Simulation summary

Experimentally, ZrGeO4 (I41/a) has a highest zone-centre phonon of 802 cm⁻¹ (powder, Raman spectroscopy). Calculations on zirconium germanate (ZrGeO₄) [P-4m2] with MACE-MPA-0 (machine-learned potential) (remark: without LO-TO splitting) yield a highest Γ-point phonon frequency of 670 1/cm. With PBE+D3(BJ), we obtain for tantalum diselenide (TaSe₂) [P6₃/mmc] (remark: without LO-TO splitting) a highest Γ-point phonon frequency of 273 1/cm. With SevenNet-0 (machine-learned potential), we obtain for Sr₂ZrRuO₆ (strontium zirconium ruthenium oxide) [C2/m] (remark: without LO-TO splitting) a highest Γ-point phonon frequency of 743 1/cm. Calculations on MgZnO₂ (magnesium zinc oxide) [P3m1] (+2% biaxial strain in the (0001) plane) with rigid-ion Morse (force field) (remark: without LO-TO splitting) yield a highest Γ-point phonon frequency of 623 1/cm. When unstrained FeSi (cubic B20, P213) is measured, the highest zone-centre phonon is 454 cm⁻¹ (single crystal, 4 K, far-infrared reflectivity). With CHGNet 0.3.0 (machine-learned potential), we obtain for epsilon-iron monosilicide (+1.6% uniaxial strain along [001]) (remark: without LO-TO splitting) a highest Γ-point phonon frequency of 246 1/cm. Measurements on HgTe (zinc blende, F-43m) find a highest zone-centre phonon of 116 cm⁻¹ (film, 1.5 K, resonant Raman scattering). With PET-OMat-S (machine-learned potential), we obtain for cubic mercury telluride [F-43m] (remark: without LO-TO splitting) a highest Γ-point phonon frequency of 102 1/cm. Calculations on MnRu3 [P4/mmm] with PET-OMat-S (machine-learned potential) (remark: without LO-TO splitting) yield a highest Γ-point phonon frequency of 238 1/cm. With GGA-PBEsol, we obtain for the Pt-Ag-Zn compound Pt₂AgZn [Pmmm] (+2% biaxial strain in the (100) plane, other dimensions held) (remark: without LO-TO splitting) a highest Γ-point phonon frequency of 181 1/cm. In experiments on unstrained InSe (P63/mmc), the highest zone-centre phonon is 227 cm⁻¹ (micro-Raman at room temperature). With PET-OMAD-S+D3(BJ) (machine-learned potential), we obtain for beta-indium monoselenide (-4.5% biaxial strain in the (0001) plane) (remark: without LO-TO splitting) a highest Γ-point phonon frequency of 250 1/cm. Calculations on a sheet of WSSe (+0.8% biaxial strain in its plane) with GFN1-xTB (tight binding) (remark: without LO-TO splitting) yield a highest Γ-point phonon frequency of 418 1/cm. Calculations on Ga4PAs2Sb [Pmm2] with GGA-PBE (remark: without LO-TO splitting) yield a highest Γ-point phonon frequency of 334 1/cm. Calculations on a two-dimensional (2D) nanosheet of Hf1 S1 Te1 (-1.2% biaxial strain in its plane) with PET-MAD-S 1.6 (machine-learned potential) (remark: without LO-TO splitting) yield a highest Γ-point phonon frequency of 291 1/cm. With GGA-PBEsol, we obtain for Al2 As1 P1 [Pmn2₁] (+1.6% biaxial strain in the (001) plane, other dimensions held) (remark: without LO-TO splitting) a highest Γ-point phonon frequency of 402 1/cm. Calculations on Cd2 S1 Se1 [P4/mmm] (-0.8% uniaxial strain along [001]) with PBEsol+SOC (remark: without LO-TO splitting) yield a highest Γ-point phonon frequency of 210 1/cm. Experimentally, unstrained SiSe2 (bulk chain structure of edge-sharing tetrahedra, Ibam) has a highest zone-centre phonon of 515 cm⁻¹ (Raman). With GGA-PBEsol, we obtain for SiSe2 [P3121] (+0.5% biaxial strain in the (0001) plane) (remark: without LO-TO splitting) a highest Γ-point phonon frequency of 429 1/cm. With PET-OMat-S (machine-learned potential), we obtain for Pb3Zn2S3Se2 [R3m] (remark: without LO-TO splitting) a highest Γ-point phonon frequency of 260 1/cm. With r²SCAN, we obtain for Al1 Cu1 S1 Se1 [R3m] (remark: without LO-TO splitting) a highest Γ-point phonon frequency of 530 1/cm. Measurements on unstrained CrSi2 (P6422) find a highest zone-centre phonon of 456 cm⁻¹ (single crystal, 295 K, circularly polarised Raman). With GGA-PBEsol, we obtain for CrSi2 [P6422] (+2.4% uniaxial strain along [0001], other dimensions held) (remark: without LO-TO splitting) a highest Γ-point phonon frequency of 461 1/cm. With GGA-PBEsol, we obtain for Pt3Hg [Pm-3m] (+1.6% biaxial strain in the (111) plane, other dimensions held) (remark: without LO-TO splitting) a highest Γ-point phonon frequency of 163 1/cm. With PET-OMat-S (machine-learned potential), we obtain for the Y-Au-Tl compound YAu₂Tl [Fm-3m] (at 0.5 GPa) (remark: without LO-TO splitting) a highest Γ-point phonon frequency of 96 1/cm. Calculations on lanthanum yttrium oxide (LaYO₃) [P3m1] (+2% biaxial strain in the (0001) plane) with GGA-PBEsol (remark: without LO-TO splitting) yield a highest Γ-point phonon frequency of 493 1/cm. With rev-vdW-DF2, we obtain for WO3 [P4/nmm] (remark: without LO-TO splitting) a highest Γ-point phonon frequency of 1049 1/cm. With SevenNet-l3i5 (machine-learned potential), we obtain for the Ta-Au-Pd compound Ta₆AuPd [Pm-3] (remark: without LO-TO splitting) a highest Γ-point phonon frequency of 199 1/cm. Calculations on WZr₂TiSi₄ (tungsten zirconium titanium silicide) [Pm] with SevenNet-0 (machine-learned potential) (remark: without LO-TO splitting) yield a highest Γ-point phonon frequency of 382 1/cm.